DFT results

Formula; Space group; System; Functional; Result; experiment
AgCo; P4/nmm; same cell size and shape as CoPt; LDA; orbital moment of the most magnetic element 0.060 μB; -
C6H3F3; C2/c; 1.5 GPa; rVV10; electron effective mass m* 2.74 m0; -
ScZrP2; R-3m; +2.4% uniaxial strain along [0001]; PET-MAD-S 1.6 (machine-learned potential); mean atomic volume 18.8 Å^3/atom; -
BiMg2N4Sb; Pmn2_1; -; DD-RSH-CAM; calculated band gap Eg 1.71 eV; -
AlCuS2; P6_3/mmc; -; HSE06; calculated band gap Eg 2.41 eV; AlCuS2 (chalcopyrite): band gap 3.5 eV (approximate)
CuSnTe3Tl; P2_1/m; -; PBEsol; "volumetric mass density 7.373 g/cm^3; average nearest-neighbor distance ⟨dNN⟩ 2.848 angstrom; length of lattice vector a 8.723 angstrom; b-axis lattice constant 4.471 angstrom; lattice parameter c 8.939 angstrom; conventional unit-cell parameter β 96.26 degrees"; -
Ga2STe; P4/mmm; -; r²SCAN; "length of lattice vector a 3.944 angstrom; lattice parameter c 5.590 angstrom; volumetric mass density 5.711 g/cm^3; average nearest-neighbor distance ⟨dNN⟩ 2.789 angstrom; distance from sulfur to the closest atom in its first coordination shell 2.789 angstrom; maximum first-shell S–neighbour separation r_max 2.795 angstrom"; -
CsCl-type SrTe; -; 3 GPa; M06-SX; "calculated Eg (direct) 0.953 eV; hole conductivity effective mass (directional harmonic mean) 0.252 m0; median optical transition energy E_med 5.646 eV"; SrTe (Fm-3m) at ambient pressure: smallest direct gap 3.6 eV (optical spectroscopy)